Simulation summary

DFT-r2SCAN run on Y3GaO6 [Cmc21] finished: lattice thermal conductivity along the a axis at 300 K from the Boltzmann transport equation with r2SCAN = 5.61 W m-1 K-1, lattice thermal cond. κ_latt ∥ b (T = 300 K, r2SCAN, Boltzmann eq.) = 4.38 W m-1 K-1, c-axis lattice thermal conductivity at 300 K from the Boltzmann transport equation with r2SCAN = 7.27 W m-1 K-1, phonon mean free path at 50% cumulative lattice thermal conductivity at 300 K (BTE, r2SCAN) = 51.3 nm, isotope-pure κph at T = 300 K, averaged over directions (BTE, r2SCAN) = 5.76 W m-1 K-1, r2SCAN BTE 4ph share of heat-carrying phonon scattering at T = 300 K = 4.3 %
DFT-r2SCAN run on BaSb [P-62m] finished: lattice thermal conductivity along the a axis at 300 K from the Boltzmann transport equation with r2SCAN = 2.09 W m-1 K-1, lattice thermal cond. κ_latt ∥ b (T = 300 K, r2SCAN, Boltzmann eq.) = 2.09 W m-1 K-1, c-axis lattice thermal conductivity at 300 K from the Boltzmann transport equation with r2SCAN = 1.96 W m-1 K-1, phonon mean free path at 50% cumulative lattice thermal conductivity at 300 K (BTE, r2SCAN) = 25.8 nm, isotope-pure κph at T = 300 K, averaged over directions (BTE, r2SCAN) = 2.05 W m-1 K-1, r2SCAN BTE 4ph share of heat-carrying phonon scattering at T = 300 K = 6.9 %
DFT-r2SCAN run on calcite-type GaBO3 finished: lattice thermal conductivity along the a axis at 300 K from the Boltzmann transport equation with r2SCAN = 16.93 W m-1 K-1, lattice thermal cond. κ_latt ∥ b (T = 300 K, r2SCAN, Boltzmann eq.) = 16.93 W m-1 K-1, c-axis lattice thermal conductivity at 300 K from the Boltzmann transport equation with r2SCAN = 17.50 W m-1 K-1, phonon mean free path at 50% cumulative lattice thermal conductivity at 300 K (BTE, r2SCAN) = 38.7 nm, isotope-pure κph at T = 300 K, averaged over directions (BTE, r2SCAN) = 17.46 W m-1 K-1, r2SCAN BTE 4ph share of heat-carrying phonon scattering at T = 300 K = 2.9 %
DFT-r2SCAN run on Y2SiP [No. 63] (remark: without scattering by electrons; metallic, and in good metals electrons carry most of the heat; the lattice part leaves out scattering by electrons, so may be too high) finished: lattice thermal conductivity along the a axis at 300 K from the Boltzmann transport equation with r2SCAN = 16.05 W m-1 K-1, lattice thermal cond. κ_latt ∥ b (T = 300 K, r2SCAN, Boltzmann eq.) = 6.28 W m-1 K-1, c-axis lattice thermal conductivity at 300 K from the Boltzmann transport equation with r2SCAN = 15.01 W m-1 K-1, isotope-pure κph at T = 300 K, averaged over directions (BTE, r2SCAN) = 12.47 W m-1 K-1, maximum directional lattice thermal conductivity at 300 K from the Boltzmann transport equation with r2SCAN = 16.05 W m-1 K-1
r2SCAN+rVV10 run on Mg2CdZn2S5 [I-4m2] finished: lattice thermal conductivity along the a axis at 300 K from the Boltzmann transport equation with r2SCAN = 10.67 W m-1 K-1, lattice thermal cond. κ_latt ∥ b (T = 300 K, r2SCAN, Boltzmann eq.) = 10.67 W m-1 K-1, c-axis lattice thermal conductivity at 300 K from the Boltzmann transport equation with r2SCAN = 6.20 W m-1 K-1, phonon mean free path at 50% cumulative lattice thermal conductivity at 300 K (BTE, r2SCAN) = 77.6 nm, isotope-pure κph at T = 300 K, averaged over directions (BTE, r2SCAN) = 9.49 W m-1 K-1, r2SCAN BTE 4ph share of heat-carrying phonon scattering at T = 300 K = 13.0 %
DFT-r2SCAN run on Hg2GeSiAs4 [I-4] (remark: without scattering by electrons) finished: lattice thermal conductivity along the a axis at 300 K from the Boltzmann transport equation with r2SCAN = 1.15 W m-1 K-1, lattice thermal cond. κ_latt ∥ b (T = 300 K, r2SCAN, Boltzmann eq.) = 1.15 W m-1 K-1, c-axis lattice thermal conductivity at 300 K from the Boltzmann transport equation with r2SCAN = 0.99 W m-1 K-1, isotope-pure κph at T = 300 K, averaged over directions (BTE, r2SCAN) = 1.11 W m-1 K-1, maximum directional lattice thermal conductivity at 300 K from the Boltzmann transport equation with r2SCAN = 1.15 W m-1 K-1
r2SCAN+rVV10 run on Na2ZnSiTe4 [I-42m] finished: lattice thermal conductivity along the a axis at 300 K from the Boltzmann transport equation with r2SCAN = 0.45 W m-1 K-1, lattice thermal cond. κ_latt ∥ b (T = 300 K, r2SCAN, Boltzmann eq.) = 0.45 W m-1 K-1, c-axis lattice thermal conductivity at 300 K from the Boltzmann transport equation with r2SCAN = 1.22 W m-1 K-1, phonon mean free path at 50% cumulative lattice thermal conductivity at 300 K (BTE, r2SCAN) = 6.7 nm, isotope-pure κph at T = 300 K, averaged over directions (BTE, r2SCAN) = 0.72 W m-1 K-1, r2SCAN BTE 4ph share of heat-carrying phonon scattering at T = 300 K = 24.9 %
DFT-r2SCAN run on CuGaSeS [No. 24] finished: lattice thermal conductivity along the a axis at 300 K from the Boltzmann transport equation with r2SCAN = 6.92 W m-1 K-1, lattice thermal cond. κ_latt ∥ b (T = 300 K, r2SCAN, Boltzmann eq.) = 7.28 W m-1 K-1, c-axis lattice thermal conductivity at 300 K from the Boltzmann transport equation with r2SCAN = 7.13 W m-1 K-1, phonon mean free path at 50% cumulative lattice thermal conductivity at 300 K (BTE, r2SCAN) = 170.3 nm, isotope-pure κph at T = 300 K, averaged over directions (BTE, r2SCAN) = 7.17 W m-1 K-1, r2SCAN BTE 4ph share of heat-carrying phonon scattering at T = 300 K = 12.7 %
DFT-r2SCAN run on FeAs4 [No. 12] finished: lattice thermal conductivity along the a axis at 300 K from the Boltzmann transport equation with r2SCAN = 26.01 W m-1 K-1, lattice thermal cond. κ_latt ∥ b (T = 300 K, r2SCAN, Boltzmann eq.) = 28.94 W m-1 K-1, c-axis lattice thermal conductivity at 300 K from the Boltzmann transport equation with r2SCAN = 20.68 W m-1 K-1, phonon mean free path at 50% cumulative lattice thermal conductivity at 300 K (BTE, r2SCAN) = 68.0 nm, isotope-pure κph at T = 300 K, averaged over directions (BTE, r2SCAN) = 25.29 W m-1 K-1, r2SCAN BTE 4ph share of heat-carrying phonon scattering at T = 300 K = 4.6 %
DFT-r2SCAN run on Cu2O [Pn-3m] finished: lattice thermal conductivity along the a axis at 300 K from the Boltzmann transport equation with r2SCAN = 3.86 W m-1 K-1, lattice thermal cond. κ_latt ∥ b (T = 300 K, r2SCAN, Boltzmann eq.) = 3.86 W m-1 K-1, c-axis lattice thermal conductivity at 300 K from the Boltzmann transport equation with r2SCAN = 3.86 W m-1 K-1, phonon mean free path at 50% cumulative lattice thermal conductivity at 300 K (BTE, r2SCAN) = 6.3 nm, isotope-pure κph at T = 300 K, averaged over directions (BTE, r2SCAN) = 3.91 W m-1 K-1, r2SCAN BTE 4ph share of heat-carrying phonon scattering at T = 300 K = 27.0 %; vs observed: thermal conductivity = 5 W/(m K) (300 K), thermal conductivity = 5.58 W/(m K) (cuprite, 299 K)
DFT-r2SCAN run on 10H-SiC [No. 156] finished: lattice thermal conductivity along the a axis at 300 K from the Boltzmann transport equation with r2SCAN = 386.12 W m-1 K-1, lattice thermal cond. κ_latt ∥ b (T = 300 K, r2SCAN, Boltzmann eq.) = 386.12 W m-1 K-1, c-axis lattice thermal conductivity at 300 K from the Boltzmann transport equation with r2SCAN = 264.13 W m-1 K-1, phonon mean free path at 50% cumulative lattice thermal conductivity at 300 K (BTE, r2SCAN) = 623.4 nm, isotope-pure κph at T = 300 K, averaged over directions (BTE, r2SCAN) = 388.84 W m-1 K-1, r2SCAN BTE 4ph share of heat-carrying phonon scattering at T = 300 K = 1.1 %; vs observed: SiC (6H, P63mc): thermal conductivity = 273 W/(m K) (single crystal, along c, 300 K, semi-insulating); SiC (hexagonal α, P63mc): thermal conductivity = 490 W/(m K) (single crystal, in the basal plane, 298 K)
DFT-r2SCAN run on rock-salt SrO [No. 225] finished: lattice thermal conductivity along the a axis at 300 K from the Boltzmann transport equation with r2SCAN = 13.31 W m-1 K-1, lattice thermal cond. κ_latt ∥ b (T = 300 K, r2SCAN, Boltzmann eq.) = 13.31 W m-1 K-1, c-axis lattice thermal conductivity at 300 K from the Boltzmann transport equation with r2SCAN = 13.31 W m-1 K-1, phonon mean free path at 50% cumulative lattice thermal conductivity at 300 K (BTE, r2SCAN) = 99.1 nm, isotope-pure κph at T = 300 K, averaged over directions (BTE, r2SCAN) = 13.35 W m-1 K-1, r2SCAN BTE 4ph share of heat-carrying phonon scattering at T = 300 K = 12.3 %; vs observed: thermal conductivity = 10 W/(m K) (ceramic, 298 K)
r2SCAN+rVV10 run on Cd2Sn2As3P [No. 5] finished: lattice thermal conductivity along the a axis at 300 K from the Boltzmann transport equation with r2SCAN = 8.60 W m-1 K-1, lattice thermal cond. κ_latt ∥ b (T = 300 K, r2SCAN, Boltzmann eq.) = 8.18 W m-1 K-1, c-axis lattice thermal conductivity at 300 K from the Boltzmann transport equation with r2SCAN = 7.89 W m-1 K-1, phonon mean free path at 50% cumulative lattice thermal conductivity at 300 K (BTE, r2SCAN) = 234.5 nm, isotope-pure κph at T = 300 K, averaged over directions (BTE, r2SCAN) = 8.32 W m-1 K-1, r2SCAN BTE 4ph share of heat-carrying phonon scattering at T = 300 K = 19.9 %
DFT-r2SCAN run on GdRhTe [F-43m] (remark: without scattering by spins) finished: lattice thermal conductivity along the a axis at 300 K from the Boltzmann transport equation with r2SCAN = 4.86 W m-1 K-1, lattice thermal cond. κ_latt ∥ b (T = 300 K, r2SCAN, Boltzmann eq.) = 4.86 W m-1 K-1, c-axis lattice thermal conductivity at 300 K from the Boltzmann transport equation with r2SCAN = 4.86 W m-1 K-1, isotope-pure κph at T = 300 K, averaged over directions (BTE, r2SCAN) = 4.94 W m-1 K-1, maximum directional lattice thermal conductivity at 300 K from the Boltzmann transport equation with r2SCAN = 4.86 W m-1 K-1
r2SCAN+rVV10 run on Ba2SbBr [R-3m] finished: lattice thermal conductivity along the a axis at 300 K from the Boltzmann transport equation with r2SCAN = 1.79 W m-1 K-1, lattice thermal cond. κ_latt ∥ b (T = 300 K, r2SCAN, Boltzmann eq.) = 1.79 W m-1 K-1, c-axis lattice thermal conductivity at 300 K from the Boltzmann transport equation with r2SCAN = 1.01 W m-1 K-1, phonon mean free path at 50% cumulative lattice thermal conductivity at 300 K (BTE, r2SCAN) = 15.6 nm, isotope-pure κph at T = 300 K, averaged over directions (BTE, r2SCAN) = 1.54 W m-1 K-1, r2SCAN BTE 4ph share of heat-carrying phonon scattering at T = 300 K = 18.3 %
DFT-r2SCAN run on Mn3WO6 [No. 148] (remark: without scattering by spins) finished: lattice thermal conductivity along the a axis at 300 K from the Boltzmann transport equation with r2SCAN = 2.02 W m-1 K-1, lattice thermal cond. κ_latt ∥ b (T = 300 K, r2SCAN, Boltzmann eq.) = 2.02 W m-1 K-1, c-axis lattice thermal conductivity at 300 K from the Boltzmann transport equation with r2SCAN = 1.61 W m-1 K-1, isotope-pure κph at T = 300 K, averaged over directions (BTE, r2SCAN) = 1.88 W m-1 K-1, maximum directional lattice thermal conductivity at 300 K from the Boltzmann transport equation with r2SCAN = 2.02 W m-1 K-1